First-principles data

| crystal | symmetry | system | theory | remark | result | measured |
|---|---|---|---|---|---|---|
| Zr3TiO8 | P-43m | at 7.5 GPa | HSE06 | - | calculated smallest valence-to-conduction band gap at the same k-point 5.288 eV; reciprocal of the direction-averaged inverse hole effective mass 2.223 m₀ | - |
| C6HF5O | Cc | - | HSE06+D3(BJ) | - | calculated smallest valence-to-conduction band gap at the same k-point 4.351 eV | - |
| Rb2K2ZnP2 | R-3m | +3.6% uniaxial strain along [1-100] | RS-DDH | - | calculated smallest valence-to-conduction band gap at the same k-point 1.988 eV | - |
| Zn2SnO4 | I-42d | at 2.5 GPa | AM05 | - | calculated smallest valence-to-conduction band gap at the same k-point 1.107 eV | - |
| K3BiAs6Se12 | P-3 | - | vdW-DF-cx | - | calculated smallest valence-to-conduction band gap at the same k-point 1.440 eV | - |
| Na4HgP2 | R-3m | - | HSE06 | - | calculated smallest valence-to-conduction band gap at the same k-point 1.813 eV | - |
| PN2Br5 | P1 | - | LDA | - | calculated smallest valence-to-conduction band gap at the same k-point 1.814 eV | - |
| Pb2TiSnO6 | Pmm2 | - | HSE06 | - | calculated smallest valence-to-conduction band gap at the same k-point 3.392 eV | - |
| InSnTe | R-3m | - | LDA | doubtful: the k-points may have missed a band edge, or a crossing of bands | calculated smallest valence-to-conduction band gap at the same k-point 0.212 eV | - |
| K3VTe4 | I-43m | - | LDA | - | calculated smallest valence-to-conduction band gap at the same k-point 0.393 eV | - |
| high quartz (silicon dioxide) | - | +0.8% uniaxial strain along [0001] | HSE06@PBE | - | calculated smallest valence-to-conduction band gap at the same k-point 7.688 eV | unstrained SiO2 (P42/mnm): optical gap 8.75 eV (single crystal, 290 K, optical absorption threshold) |
| Bi2CN2O2 | P-3m1 | -2.4% biaxial strain in the (10-10) plane | HSE06 | - | calculated smallest valence-to-conduction band gap at the same k-point 3.277 eV; strain energy 9.501 meV/atom; average of the two in-plane principal stresses (tension taken as positive) -3.911 GPa | - |
| Ba2BiPO6 | Fm-3m | - | DD-PBE0 | - | calculated smallest valence-to-conduction band gap at the same k-point 4.728 eV | - |
| Mg2Ti3O8 | C2/m | - | HSE06 | - | calculated smallest valence-to-conduction band gap at the same k-point 4.297 eV | - |
| C8H4N2S2 | P21/c | at 4 GPa | DD-r2SCANH | - | calculated smallest valence-to-conduction band gap at the same k-point 4.309 eV | - |
| C18H8S4 | P21/c | - | SCC-DFTB+LJ (tight binding) | - | calculated smallest valence-to-conduction band gap at the same k-point 2.125 eV | - |